Crystal & Symmetry & Case & Method & Remark & Result & measured \\
\hline
FeRhPtAl intermetallic & Pmmm, no. 47 & - & optB88-vdW & - & formation energy -0.56 eV per atom & - \\
VSSe & - & sheet, -0.5% biaxial strain in its plane & PBE & - & density of states within about 0.2 eV of the Fermi level 0.595 states/eV per atom; spin polarisation near the Fermi level -7.27 %; largest spin moment on one atom 0.426 μB; energy relative to the unstrained cell 0.487 meV/atom; mean in-plane stress, positive in tension -0.434 N/m & - \\
hafnium molybdenum nitride HfMoN2 & P3m1, no. 156 & - & PBEsol & - & formation energy -1.04 eV per atom & - \\
Bi3 Sb1 Te6 & Pm, no. 6 & +3% (001) biaxial strain, out-of-plane dimension fixed & PBE+D3(BJ) & doubtful: the gap is so narrow that the bands may be crossed or inverted & calculated smallest direct gap 0.144 eV & - \\
tantalum oxide Ta2O5 & C2/m, no. 12 & - & RPBE & - & formation energy -2.73 eV per atom & Ta2O5 (β, orthorhombic): formation enthalpy = -2047.3 kJ/mol \\
magnesium zirconium tin oxide Mg4ZrSnO8 & P2/m, no. 10 & - & r²SCAN & - & calculated smallest direct gap 4.280 eV & - \\
niobium boride NbB2 & P6/mmm, no. 191 & cell parameters taken from VB2 & PET-MAD-S 1.6 (machine-learned potential) & - & shear modulus (Hill average) 330.3 GPa; Young's modulus (Hill average) 824.3 GPa; elastic constant C11 904.0 GPa; elastic constant C12 321.6 GPa; elastic constant C13 394.6 GPa; elastic constant C33 876.5 GPa & unstrained NbB2 (ε, AlB2 type, P6/mmm): Young's modulus = 637 GPa \\
Al2 N1 P1 & P3m1, no. 156 & at a pressure of 15 GPa & LDA & - & volume 13.2 Å³ per atom & - \\
lanthanum scandium tantalum oxide LaScTa2O8 & Cm, no. 8 & uniaxially strained by -0.75% along [001] & PBEsol & - & volume 13.2 Å³ per atom & - \\
tungsten molybdenum oxide WMoO6 & Amm2, no. 38 & under biaxial strain of +2% in the (001) plane & PBEsol & - & longest distance from Mo to its first shell of neighbours 1.914 Å; strain normal to the (001) plane -1.834 % & - \\
FePtAuNi intermetallic & Pmmm, no. 47 & at a pressure of 4 GPa & PBE & - & longest distance from Ni to its first shell of neighbours 2.751 Å; change in volume -2.044 % & - \\
zinc-blende AlAs & F-43m, no. 216 & under biaxial strain of -3% in the (001) plane & PBE+D3 & without LO-TO splitting & highest zone-center phonon 374 cm⁻¹ & unstrained AlAs (zinc blende, F-43m): highest zone-centre phonon = 363 cm⁻¹ (Raman) \\
MgZn3O4 & P3m1 & - & PBE & without LO-TO splitting & highest zone-center phonon 574 cm⁻¹ & - \\
Ge2 Sc2 Se2 Te3 & Cm, no. 8 & - & PET-OMat-S (machine-learned potential) & - & lowest optical phonon at the zone centre (negative if imaginary) -59.40 cm⁻¹ & - \\
lead zirconium tin oxide Pb3Zr2SnO9 & Amm2, no. 38 & - & PBE & - & formation energy -2.14 eV per atom & - \\
Mg3ZnO4 & Pmmm & -3% uniaxial strain along [100] & PBEsol & - & lattice constant a 2.903 Å; lattice constant b 4.266 Å; lattice constant c 5.995 Å; density 4.525 g/cm³; mean distance to the nearest neighbour 2.080 Å; shortest distance from Zn to its first shell of neighbours 2.111 Å & - \\
Ge1 O8 Zr3 & Cm, no. 8 & - & PBEsol & - & density 4.923 g/cm³; mean distance to the nearest neighbour 1.979 Å; lattice constant a 11.18 Å; lattice constant b 3.934 Å; lattice constant c 7.795 Å; β of the conventional cell 111.0 ° & - \\
zinc gallium silicide Zn2GaSi & Fm-3m, no. 225 & at a pressure of 8 GPa & PBE & doubtful: the k-mesh, or the interpolation on it, may be too coarse & density of states within about 0.2 eV of the Fermi level 0.411 states/eV per atom; mean Fermi velocity 11.09 10⁵ m/s & - \\
vanadium tantalum niobium oxide V2TaNbO8 & Imm2, no. 44 & uniaxially strained by -0.8% along [010] & PBE & - & density of states within about 0.4 eV of the Fermi level 0.375 states/eV per atom; spin polarisation near the Fermi level 93.45 %; largest spin moment on one atom 1.747 μB; energy relative to the unstrained cell 0.984 meV/atom; uniaxial stress, positive in tension -3.178 GPa & - \\
orthorhombic CaCl2 & Pnnm & - & PET-MAD-S 1.6 (machine-learned potential) & - & formation energy -2.74 eV per atom & formation enthalpy = -190 kcal/mol \\
tungsten hafnium telluride WHfTe4 & P3m1, no. 156 & - & LDA & - & density of states within about 0.2 eV of the Fermi level 0.330 states/eV per atom & - \\
Sn2SiGeO8 & Pmmm & -1% biaxial strain in the (001) plane & PBE+D3(BJ) & - & calculated smallest direct gap 1.275 eV & - \\
Si1 Sn1 & R-3m, no. 166 & - & PET-OMat-S (machine-learned potential) & - & bulk modulus 48 GPa & - \\
cobalt platinum palladium silicide CoPt2PdSi4 & Pm, no. 6 & under biaxial strain of +1% in the (100) plane & PET-OMat-S (machine-learned potential) & - & volume 14.5 Å³ per atom & - \\
PtPd2NiSi4 & Pm & -0.75% biaxial strain in the (001) plane & MACE-MPA-0 (machine-learned potential) & - & energy relative to the unstrained cell 1.136 meV/atom; mean in-plane stress, positive in tension -1.706 GPa & - \\
ruthenium iridium silicide RuIrSi2 & P2_1, no. 4 & cell parameters taken from RuNiSi2 & PBE & - & density of states within about 0.2 eV of the Fermi level 0.627 states/eV per atom & - \\
Al8 S1 Se5 Te2 & Pm, no. 6 & uniaxially strained by +1.5% along [100] & PBE+D3(BJ) & - & calculated smallest direct gap 1.024 eV & - \\
Ba2HgCuO4 & P4/mmm & - & PBEsol & - & density of states within about 0.2 eV of the Fermi level 0.089 states/eV per atom & - \\
yttrium tantalum niobium oxide Y2TaNbO8 & P2, no. 3 & at a pressure of 12 GPa & GLLB-SC & doubtful: the k-points may have missed a band edge, or a crossing of bands & electron effective mass 4.57 electron masses & - \\
MoRu2Al intermetallic & Fm-3m, no. 225 & - & PBE & - & lowest optical phonon at the zone centre (negative if imaginary) 139.9 cm⁻¹ & - \\
CsBa2V3O10 & P4/mmm & - & r²SCAN & - & largest spin moment on one atom 0.010 μB & - \\
Cd2 S1 Se1 & P3m1, no. 156 & - & PBE0@PBE & - & calculated smallest direct gap 2.132 eV & - \\